Simulation summary

* InAl2PAs2 in No. 119, P = 2 GPa: GFN1-xTB (tight binding) volume 22.6 Å³ per atom
* Cs2NaSbCl6 in P4/mmm, P4/mmm order with 67% unlike pairs: PET-MAD-S 1.6 (machine-learned potential) volume 31.5 Å³ per atom
* Li-Zr-Ni-In compound LiZr2NiIn in No. 65, +1% (001) biaxial strain: MACE-MPA-0 (machine-learned potential) volume 18.8 Å³ per atom
* Ag-Cu-Al compound Ag2CuAl in No. 156, P = 5 GPa: DFT (LDA) volume 14.2 Å³ per atom
* NaCl-type HgTe, initial structure: rock salt: DFT-PBEsol volume 27.1 Å³ per atom [observed: HgTe (F-43m): volume = 33.85 Å³/atom (diffraction)]
* Cu2NBr in No. 115: PBE+D4 volume 16.2 Å³ per atom
* GaAlNAs in No. 156, +0.8% (0001) biaxial strain: PET-MAD-S 1.6 (machine-learned potential) volume 16.2 Å³ per atom
* CsCl-type LaHg: DFT-r2SCAN volume 29.7 Å³ per atom [observed: volume = 28.85 Å³/atom (diffraction)]
* TaNSe in No. 14, +0.8% uniaxial strain parallel to [010]: DFT-r2SCAN volume 14.7 Å³ per atom
* barium titanium oxide (BaTiO3) in No. 38, +1.5% uniaxial strain parallel to [100]: DFT-PBE volume 13.4 Å³ per atom [observed: unstrained BaTiO3 (Amm2): volume = 12.85 Å³/atom (diffraction)]
* scandium zinc boride (ScZn3B) in No. 221: SCAN volume 14.4 Å³ per atom
* gallium aluminum phosphide (GaAl5P6) in No. 8: DFT-r2SCAN volume 20.4 Å³ per atom
* iron cobalt platinum boride (Fe2CoPtB2) in No. 28: PET-OMat-S (machine-learned potential) volume 9.9 Å³ per atom
* BiSb in Fm-3m: PET-OMAD-S (machine-learned potential) volume 31.2 Å³ per atom
* YSc3InN5 in Cm: PET-OMat-S+D3(BJ) (machine-learned potential) volume 12.2 Å³ per atom
* tantalum vanadium sulfide (TaVS5) in No. 10, P = 4 GPa: DFT-PBEsol volume 18.5 Å³ per atom
* Cu: PET-OMAD-S (machine-learned potential) volume 11.3 Å³ per atom [observed: volume = 11.81 Å³/atom (diffraction)]
* Zn4SSe2Te in No. 25, -1% uniaxial strain parallel to [100]: MACE-MPA-0 (machine-learned potential) volume 24.2 Å³ per atom
* indium gallium aluminum oxide (In2GaAlO6) in No. 8: DFT-PBEsol volume 12.1 Å³ per atom
* ordered Ge0.1Si0.9 in No. 82: GFN1-xTB (tight binding) volume 22.2 Å³ per atom
* molybdenum manganese silicide (Mo4MnSi3) in No. 140: DFT-PBE volume 13.9 Å³ per atom
* GeSb2Te4 in R-3m, +0.5% biaxial strain in the (0001) plane: MACE-MPA-0 (machine-learned potential) volume 30.5 Å³ per atom
* lead zirconium titanium oxide (Pb2ZrTiO6) in No. 99: DFT-PBE volume 14.2 Å³ per atom
* ordered CdS0.8Te0.2 in No. 160, -1.5% uniaxial strain parallel to [0001]: SevenNet-0 (machine-learned potential) volume 27.9 Å³ per atom
* SnSiGe2 in P-4m2, +2.4% uniaxial strain along [001]: DFT-PBE volume 26.0 Å³ per atom
* Ni-Al compound Ni3Al4 in No. 12, +2% uniaxial strain parallel to [010]: MEAM (force field) (remark: doubtful: it relaxed to a cell whose proportions differ from the given one's by over 8%) volume 14.1 Å³ per atom
* HfMgZn4 in Pmma, +1.5% biaxial strain in the (001) plane: DFT-PBE volume 16.9 Å³ per atom
* η2-AlCu, +2.4% (001) biaxial strain: DFT (LDA) volume 13.7 Å³ per atom [observed: unstrained AlCu (C2/m): volume = 14.03 Å³/atom (diffraction)]
* zinc-blende GaN in F-43m: DFT-PBEsol volume 11.4 Å³ per atom [observed: GaN (P63mc): volume = 11.52 Å³/atom (diffraction)]
* ordered Hf0.5Zr0.5O2 in No. 59, +2.4% (001) biaxial strain: DFT-PBE volume 11.8 Å³ per atom
* Fe-Co-Ni-Cu compound FeCo2Ni4Cu in No. 25: MACE-MPA-0 (machine-learned potential) volume 11.2 Å³ per atom
* HgCdSeTe in No. 25: DFT-PBEsol volume 31.5 Å³ per atom